Calculated properties

Ti3SnO8 (titanium tin oxide) (Immm, orthorhombic), substitutional aluminum on the titanium site (Al(Ti)) by the study of a defect (r2SCAN, against HSE06's band edges) → dopant's formation energy in mid-gap 0.10 eV
Sc2Te (scandium telluride) (C2/m, monoclinic) by r2SCAN+rVV10 → magnetic moment 0.00 μB/atom
(130)-oriented In2Te2S surface (Imm2, orthorhombic) by DFT (r2SCAN) → ionization potential 5.98 eV
Cu6Zn3Sn3Se4S8 (Cm, monoclinic) by hybrid DFT (HSE06) → volume 21.2 Å³/atom
γ-zinc phosphate by hybrid DFT (HSE06) → computed least direct gap 5.78 eV
Sr23PbHf4O32 (strontium lead hafnium oxide) (Cmmm, orthorhombic), (001) facet by DFT (r2SCAN) → surface energy 0.65 J/m2
(100)-oriented intermetallic NdCo2Ga3 surface (Cmcm, orthorhombic) by RPBE (remark: on the NdGa side of (100), N next to Nd, H to Ga and Nd) → barrier to splitting gaseous NH3 in RPBE 0.33 eV, barrier to splitting adsorbed NH3 in RPBE 0.95 eV, transition-state energy for splitting NH3 in RPBE 0.332 eV, energy of NH3's fragments side by side in RPBE -0.90 eV
AgC2N3 (P3121) by r2SCAN+rVV10 → volume 13.3 Å³/atom [measured: AgC2N3 (Pnma): volume 14.53 Å³/atom (diffraction)]
sodium yttrium pyrophosphate (P21, monoclinic) by DD-RSH-CAM with spin-orbit coupling → computed band gap 10.10 eV
Mg(IO3)2 (P3) by r2SCAN+rVV10 → volume 13.9 Å³/atom
MgHg2Cd2Te5 (magnesium mercury cadmium telluride) (I-4m2, tetragonal), bromine in an interstitial position (Br(i)) by the study of a defect (r2SCAN+rVV10, against HSE06's band edges) → defect's formation energy in mid-gap, under the growth that favours it 2.03 eV, interstitial's formation energy in mid-gap, from its element 0.45 eV
Cs16Ag8LaSc7Br48 (Fm-3m, cubic) by r2SCAN, without spin-orbit coupling, over all directions → electron effective mass 14.61 m_e
HfTi3N2 (hafnium titanium nitride) (Amm2, orthorhombic) by r2SCAN+rVV10 → shear modulus 113 GPa, Young's modulus 289 GPa
BaYCuS3 (Cmcm), gap: HSE06, wavelength: 589, thickness: 500 by r2SCAN with independent particles and HSE06's gap, where absorption reaches 1 per μm (remark: by direct transitions alone, 0.64 eV above the indirect gap) → photon energy at which absorption reaches 1 per μm 2.75 eV
Sr5CaAl2O8F2 (Fmm2) by DFT (r2SCAN) → volume 13.8 Å³/atom
Rb2SnTe5 (rubidium tin telluride) (I4/mcm, tetragonal) by r2SCAN+rVV10 → energy of the cheapest swap of two unlike atoms 1.45 eV
Li3Ga2 (R-3m) by DFT (r2SCAN) → volume 14.9 Å³/atom [measured: volume 15.30 Å³/atom (diffraction)]
zinc blende GeSi by evGW0 → computed band gap 1.30 eV [measured: Si0.5Ge0.5 (alloy, amorphous): optical gap 1.45 eV (film, hydrogenated a-Si,Ge:H, about 50 at.% Ge, glow discharge, Tauc plot)]
zircon-type ScAsO4 (I41/amd) by hybrid DFT (HSE06) → computed band gap 6.09 eV
Au4Ga3Sb3 (gold gallium antimonide) (P3m1, trigonal), (0001) facet by DFT (r2SCAN) → surface energy 0.40 J/m2
MgHgZn2S4 (magnesium mercury zinc sulfide) (I-4, tetragonal), (110) facet by DFT (r2SCAN) → adsorption energy of whole H2 in r2SCAN -0.10 eV
Cu2SiTeS2 (Cmc21) by DFT (r2SCAN) → bulk modulus 74 GPa
BiSb7Te12 (C2/m, monoclinic) by hybrid DFT (HSE06) → computed band gap 0.48 eV
Pb8Sn7IrTe16 (lead tin iridium telluride) (Cm, monoclinic) by r2SCAN+rVV10 → bulk modulus 36 GPa
KScO2 (potassium scandium oxide) (R-3m, rhombohedral) by hybrid DFT (HSE06) → computed band gap 5.37 eV
MnGe2Se4 (R-3m) by r2SCAN+rVV10 → density 5.62 g/cm³, energy above competing phases 32 meV/atom, cohesive energy 3.63 eV/atom, states at Fermi level 0.26 per eV per atom
tin disulfide (P42/nmc, tetragonal) by HSE06+D3 → formation energy -0.41 eV/atom [measured: SnS2 (P-3m1): formation enthalpy -40 kcal/mol (298 K)]
CdZn4O5 (cadmium zinc oxide) (Cc, monoclinic) by HISS → computed band gap by HISS 2.98 eV, computed excess of the least direct gap over the band gap by HISS 0.00 eV
Sr3EuO4 (strontium europium oxide) (Cmmm, orthorhombic) by r2SCAN+rVV10 → density 5.94 g/cm³, energy above competing phases 18 meV/atom, cohesive energy 5.50 eV/atom, states at Fermi level 0.21 per eV per atom
Sr3ZrO5 (strontium zirconium oxide) (I4/mcm, tetragonal) by r2SCAN+rVV10 → shear modulus 38 GPa, Young's modulus 98 GPa
intermetallic Ac3Rh2 (R-3, rhombohedral) by DFT (r2SCAN) → computed band gap 0.00 eV
intermetallic NdAu2Al3 (P6/mmm, hexagonal) by DFT (r2SCAN) (remark: 4f moments left out) → magnetic moment 0.00 μB/atom